First-principles data

indium(II) selenide, 2D slab by DFT-PBE => lattice constant a 4.084 Å, mean distance to the nearest neighbour 2.682 Å, height between the outermost atoms 5.380 Å
SnGe3Se2Te2 (space group Pm), -1% biaxial strain in the (001) plane by rev-vdW-DF2 => lattice constant a 4.242 Å, lattice constant b 4.108 Å, lattice constant c 12.09 Å, density 5.947 g/cm³, mean distance to the nearest neighbour 2.699 Å, shortest distance from Se to its first shell of neighbours 2.575 Å
CdSiN2 (space group R3m), +1% biaxial strain in the (0001) plane by DFT-PBEsol => lattice constant a 3.164 Å, lattice constant c 17.04 Å, density 5.683 g/cm³, mean distance to the nearest neighbour 1.838 Å, shortest distance from Si to its first shell of neighbours 1.634 Å, longest distance from Si to its first shell of neighbours 1.634 Å
CuY2KS4 (space group #63) by DFT-PBEsol => lattice constant a 3.900 Å, lattice constant b 13.32 Å, lattice constant c 13.52 Å, density 3.866 g/cm³, mean distance to the nearest neighbour 2.552 Å; vs experiment: a = 3.947, b = 13.345, c = 13.668 Å (diffraction, on the paper's own axes)
AlF3 (space group Pm-3m), +0.75% biaxial strain in the (111) plane by DFT-PBEsol => lattice constant a 3.618 Å, density 2.946 g/cm³, mean distance to the nearest neighbour 1.809 Å, shortest distance from Al to its first shell of neighbours 1.809 Å, longest distance from Al to its first shell of neighbours 1.809 Å, strain normal to the (111) plane -0.696 %; vs experiment: unstrained AlF3 (R-3c): density 3.197 g/cm³ (293 K)
Al3Cu2Ag (space group #42), biaxial ε∥ = +1.6%, (001) plane by DFT-r2SCAN => lattice constant a 4.802 Å, lattice constant b 9.040 Å, lattice constant c 8.271 Å, density 5.844 g/cm³, mean distance to the nearest neighbour 2.520 Å, shortest distance from Cu to its first shell of neighbours 2.401 Å
SnSi3 (space group #160) by DFT-PBEsol => lattice constant a 4.034 Å, lattice constant c 19.86 Å, density 3.613 g/cm³, mean distance to the nearest neighbour 2.411 Å, shortest distance from Si to its first shell of neighbours 2.342 Å, longest distance from Si to its first shell of neighbours 2.595 Å
Ga4Br7 (space group #166) by DFT-r2SCAN => lattice constant a 7.361 Å, lattice constant c 44.95 Å, density 3.959 g/cm³, mean distance to the nearest neighbour 2.566 Å
Al3PN2 (space group #36) by DFT-PBEsol => lattice constant a 10.15 Å, lattice constant b 5.765 Å, lattice constant c 5.333 Å, density 2.979 g/cm³, mean distance to the nearest neighbour 1.982 Å
chalcopyrite lithium gallium ditelluride by DFT-PBEsol => lattice constant a 6.312 Å, lattice constant c 11.77 Å, density 4.702 g/cm³, mean distance to the nearest neighbour 2.648 Å; vs experiment: a = 6.338, c = 11.701 Å (chalcopyrite, 300 K, powder XRD)
Au2NiO4 (space group #88), biaxial ε∥ = -0.5%, (001) plane by DFT-PBE => lattice constant a 5.523 Å, lattice constant c 11.19 Å, density 10.05 g/cm³, mean distance to the nearest neighbour 1.928 Å, shortest distance from O to its first shell of neighbours 1.875 Å, longest distance from O to its first shell of neighbours 2.076 Å
SnGaFe6 (space group #123), pressure: 5 GPa by DFT-PBEsol => lattice constant a 3.670 Å, lattice constant c 7.172 Å, density 8.997 g/cm³, mean distance to the nearest neighbour 2.528 Å, shortest distance from Sn to its first shell of neighbours 2.595 Å, longest distance from Sn to its first shell of neighbours 2.627 Å
CuCd2O3 (space group #71), biaxial ε∥ = -0.5%, (100) plane by DFT-PBEsol => lattice constant a 3.174 Å, lattice constant b 3.742 Å, lattice constant c 12.07 Å, density 7.792 g/cm³, mean distance to the nearest neighbour 2.023 Å, shortest distance from Cu to its first shell of neighbours 1.871 Å
Nb2Ta (space group #69) by DFT-PBE => lattice constant a 3.311 Å, lattice constant b 4.697 Å, lattice constant c 14.06 Å, density 11.14 g/cm³, mean distance to the nearest neighbour 2.868 Å, shortest distance from Nb to its first shell of neighbours 2.868 Å
BaNiSe2 (space group R-3m), +1% biaxial strain in the (0001) plane by DFT-PBEsol => lattice constant a 4.129 Å, lattice constant c 19.28 Å, density 6.195 g/cm³, mean distance to the nearest neighbour 2.770 Å, shortest distance from Ni to its first shell of neighbours 2.638 Å, longest distance from Ni to its first shell of neighbours 2.638 Å
CoV3Zn2O8 (space group #36) by PBE+U => lattice constant a 5.919 Å, lattice constant b 10.49 Å, lattice constant c 10.00 Å
epsilon-zirconium(II) hydride (space group #139), pressure: 12 GPa by DFT-PBEsol => lattice constant a 3.465 Å, lattice constant c 4.135 Å, density 6.237 g/cm³, mean distance to the nearest neighbour 2.017 Å, shortest distance from Zr to its first shell of neighbours 2.017 Å, longest distance from Zr to its first shell of neighbours 2.017 Å; vs experiment: ZrH2 (I4/mmm) at ambient pressure: density 5.61 g/cm³ (298 K); ZrH2 (body-centred tetragonal, I4/mmm) at ambient pressure: a = 3.522, c = 4.449 Å (powder, X-ray diffraction)
Sn4S7Se (space group #160) by DFT-PBE => lattice constant a 7.532 Å, lattice constant c 18.22 Å, density 4.331 g/cm³, mean distance to the nearest neighbour 2.612 Å
tantalum(V) oxide (space group #65), uniaxial strain ε = -3% along [100] by DFT-PBE => lattice constant a 3.755 Å, lattice constant b 13.38 Å, lattice constant c 3.896 Å, density 7.499 g/cm³, mean distance to the nearest neighbour 1.940 Å, shortest distance from Ta to its first shell of neighbours 1.915 Å; vs experiment: unstrained Ta2O5 (rhombic): density 8.2 g/cm³
MoNbN2 (space group #25), biaxial ε∥ = -2.4%, (001) plane by DFT-PBEsol => lattice constant a 2.765 Å, lattice constant b 2.817 Å, lattice constant c 5.077 Å, density 9.108 g/cm³, mean distance to the nearest neighbour 2.151 Å, shortest distance from N to its first shell of neighbours 2.145 Å
ZrSi3O8 (space group #42), uniaxial strain ε = -3% along [001] by DFT-PBE => lattice constant a 5.521 Å, lattice constant b 13.21 Å, lattice constant c 13.61 Å, density 2.031 g/cm³, mean distance to the nearest neighbour 1.647 Å, shortest distance from O to its first shell of neighbours 1.614 Å
Bi3As5 (space group #160), pressure: 2 GPa by DFT-PBEsol => lattice constant a 8.162 Å, lattice constant c 10.47 Å, density 8.260 g/cm³, mean distance to the nearest neighbour 2.661 Å, shortest distance from Bi to its first shell of neighbours 2.793 Å, longest distance from Bi to its first shell of neighbours 3.084 Å
trigonal tellurium, biaxial ε∥ = +2.4%, (0001) plane by PBE+D3(BJ) => lattice constant a 4.419 Å, lattice constant c 5.858 Å, density 6.417 g/cm³, mean distance to the nearest neighbour 2.904 Å, shortest distance from Te to its first shell of neighbours 2.904 Å, longest distance from Te to its first shell of neighbours 2.904 Å; vs experiment: unstrained Te (hex, P3121): a = 4.45 Å; unstrained Te (hexagonal-rhombohedral, metallic, P3121): density 6.24 g/cm³
WNbO4 (space group #65), biaxial ε∥ = +1.2%, (001) plane by DFT-PBE => lattice constant a 7.122 Å, lattice constant b 7.186 Å, lattice constant c 2.774 Å, density 7.972 g/cm³, mean distance to the nearest neighbour 2.026 Å, shortest distance from W to its first shell of neighbours 1.988 Å
hexagonal AlPdY, biaxial ε∥ = -2%, (11-20) plane by DFT-PBE => lattice constant a 7.108 Å, lattice constant c 3.979 Å, density 6.228 g/cm³, mean distance to the nearest neighbour 2.752 Å, shortest distance from Y to its first shell of neighbours 2.906 Å, longest distance from Y to its first shell of neighbours 3.294 Å; vs experiment: unstrained AlPdY (P-62m): a = 7.22, c = 3.943 Å (300 K, X-ray powder diffraction)
MnP-type platinum monosilicide by DFT-PBE => lattice constant a 5.660 Å, lattice constant b 3.624 Å, lattice constant c 5.996 Å, density 12.05 g/cm³, mean distance to the nearest neighbour 2.438 Å, shortest distance from Si to its first shell of neighbours 2.438 Å; vs experiment: a = 5.595, b = 3.603, c = 5.932 Å (diffraction, on the paper's own axes), density 12.4 g/cm³ (MnP type)
Co2NiCu (space group I4/mmm) by DFT-PBEsol => lattice constant a 3.431 Å, lattice constant c 7.224 Å, density 9.379 g/cm³, mean distance to the nearest neighbour 2.426 Å
NiFeB (space group #46) by DFT-PBEsol => lattice constant a 4.186 Å, lattice constant b 4.987 Å, lattice constant c 4.958 Å, density 8.043 g/cm³, mean distance to the nearest neighbour 2.112 Å
GaIn6Sb7 (space group #160), biaxial ε∥ = +0.8%, (0001) plane by DFT-PBE => lattice constant a 4.689 Å, lattice constant c 79.41 Å, density 5.307 g/cm³, mean distance to the nearest neighbour 2.843 Å, shortest distance from Ga to its first shell of neighbours 2.704 Å, longest distance from Ga to its first shell of neighbours 2.816 Å
Pb6SSe5 (space group #12), pressure: 2 GPa by DFT-PBE => lattice constant a 7.477 Å, lattice constant b 12.95 Å, lattice constant c 7.479 Å, density 8.123 g/cm³, mean distance to the nearest neighbour 3.021 Å, shortest distance from S to its first shell of neighbours 2.999 Å
elemental phosphorus (space group #64), biaxial ε∥ = +0.5%, (010) plane by PBE+D3(BJ) => lattice constant a 3.344 Å, lattice constant b 10.19 Å, lattice constant c 4.180 Å, density 2.889 g/cm³, mean distance to the nearest neighbour 2.236 Å, shortest distance from P to its first shell of neighbours 2.236 Å; vs experiment: P (orthorhombic black phosphorus (A17), Cmce): a = 3.313, b = 10.473, c = 4.374 Å (neutron powder diffraction, on the paper's own axes); unstrained P (black, Cmce): density 2.7 g/cm³ (293 K)
D022 Pd3V (space group #139) by DFT-PBEsol => lattice constant a 3.815 Å, lattice constant c 7.705 Å, density 10.96 g/cm³, mean distance to the nearest neighbour 2.698 Å; vs experiment: a = 3.847, c = 7.753 Å (D022)